## VB (Fm3̄m, cubic)
PBE results
enthalpy of formation: -0.4 eV atom⁻¹
measured: VB (Cmcm): formation enthalpy = -138.49 kJ/mol (298 K)

## VFeBC (Cmcm)
r2SCAN results
density ρ: 6.36 g/cm3
atomisation energy per atom: 6.19 eV atom⁻¹
DOS at EF: 0.363 per eV per atom

## CuNi₄O₅ (C2, monoclinic)
r2SCAN results
average volume per atom: 9 Å³ per atom

## RbFeF₃ (C2/c, monoclinic)
r2SCAN+U results
remark: the magnetic order is undecided
maximum local moment m_max: 3.42 Bohr magnetons
magnetization: 0.56 T
energy change from FM to the most stable non-FM ordering: 0.0 meV per magnetic atom
measured: RbFeF3 (Pm-3m): ordered moment = 4.6 μB (for Fe); RbFeF3 (phase not stated): saturation moment per atom = 0.103 μB (1.46 K, weak spontaneous moment)

## LaScSe₃ (Pnma, orthorhombic)
HSE06 results
enthalpy of formation: -2.1 eV atom⁻¹

## RuGa₂ (Fddd, orthorhombic)
HSE06 results
computed smallest valence-to-conduction band separation at the same k-point: 1.50 eV

## Na₂PdHg (F4̄3m, cubic)
r2SCAN results
magnetization M: 0.0 Bohr magnetons per atom

## KPdMoF6 (P4/nmm)
r2SCAN+U results
maximum local moment m_max: 1.72 Bohr magnetons
magnetization: 0.00 T

## TiMnRuIr (F-43m)
r2SCAN+rVV10 results
enthalpy of formation: -0.6 eV atom⁻¹

## MgBeTe2 (I-42d)
r2SCAN+rVV10 results
density ρ: 4.37 g/cm3
energy relative to the most stable decomposition products: 38 meV per atom
atomisation energy per atom: 3.38 eV atom⁻¹

## BeFe2Se4 (I-4)
r2SCAN+rVV10 results
density ρ: 4.80 g/cm3
atomisation energy per atom: 3.96 eV atom⁻¹

## LaMoO₃ (Pnma, orthorhombic)
r2SCAN+U+rVV10 results
density ρ: 7.04 g/cm3
energy relative to the most stable decomposition products: -89 meV per atom

## Lu2RhIn8 (P4/mmm)
r2SCAN results
magnetization M: 0.0 Bohr magnetons per atom

## Ba₂CaWO₆ (C2/m, monoclinic)
PBE results
magnetization M: 0.0 Bohr magnetons per atom

## CsAuF₄ (Immm, orthorhombic)
r2SCAN+rVV10 results
density ρ: 6.25 g/cm3
energy relative to the most stable decomposition products: -116 meV per atom
atomisation energy per atom: 3.35 eV atom⁻¹

## Nb₄Pd₅Sn₅ (I4̄, tetragonal)
HSE06 results
computed smallest valence-to-conduction band separation at the same k-point: 1.10 eV

## Sc₂SnF₈ (Immm, orthorhombic)
r2SCAN+rVV10 results
magnetization M: 0.0 Bohr magnetons per atom

## emplectite (BiCuS₂)
r2SCAN results
computed Eg: 0.7 eV
measured: band gap = 1.65 eV

## CsMgI₃ (Pm3̄m, cubic)
r2SCAN+rVV10 results
magnetization M: 0.0 Bohr magnetons per atom

## La₂YBC₃ (P4/mmm, tetragonal)
r2SCAN results
density ρ: 5.64 g/cm3
energy relative to the most stable decomposition products: 38 meV per atom
atomisation energy per atom: 6.27 eV atom⁻¹
DOS at EF: 0.13 per eV per atom

## Ta₂NiB₂ (Immm, orthorhombic)
r2SCAN results
enthalpy of formation: -0.7 eV atom⁻¹

## BiSbTeSe₂ (R3̄m, rhombohedral)
HSE06 results
computed Eg: 0.1 eV
measured: BiSbTeSe2 (phase not stated): band gap = 0.3 eV (single crystal, approximate, bulk gap of topological insulator)

## IrS₂ (C2/m, monoclinic)
r2SCAN results
enthalpy of formation: -0.5 eV atom⁻¹
measured: IrS2 (Pnma): formation enthalpy = -33 kcal/mol (298 K)

## ScAlCO (P3̄m1, trigonal)
r2SCAN+rVV10 results
enthalpy of formation: -1.9 eV atom⁻¹

## NdSn₅Sb₄ (R3̄m, rhombohedral)
PBEsol results
remark: 4f moments left out
magnetization M: 0.0 Bohr magnetons per atom

## Ca₃NiMnO₆ (R3̄c, rhombohedral)
r2SCAN results
remark: the magnetic order is undecided
maximum local moment m_max: 2.46 Bohr magnetons
magnetization: 0.09 T
energy change from FM to the most stable non-FM ordering: -18 meV per magnetic atom
measured: ordered moment = 2.2 μB (for Mn, neutron powder diffraction)

## KNaSe (P6̄2m, hexagonal)
r2SCAN+rVV10 results
density ρ: 2.84 g/cm3
energy relative to the most stable decomposition products: 32 meV per atom
atomisation energy per atom: 2.87 eV atom⁻¹

## NiZr3SbTe5 (P-1)
r2SCAN results
computed Eg: 0.0 eV

## Lu₅Cr₃O₁₂ (Pmc2₁, orthorhombic)
r2SCAN+U results
magnetization M: 0.0 Bohr magnetons per atom

## Sc₄Rh₃Ge₄ (C2/m, monoclinic)
r2SCAN results
density ρ: 6.92 g/cm3
energy relative to the most stable decomposition products: 31 meV per atom
atomisation energy per atom: 5.35 eV atom⁻¹
DOS at EF: 0.59 per eV per atom

## Li₃CrH₄O (Cm, monoclinic)
r2SCAN results
maximum local moment m_max: 2.07 Bohr magnetons
magnetization: 0.00 T
energy change from FM to the most stable non-FM ordering: -103.1 meV per magnetic atom

## Lu₂HfN₃Cl (P6̄m2, hexagonal)
r2SCAN+rVV10 results
average volume per atom: 16 Å³ per atom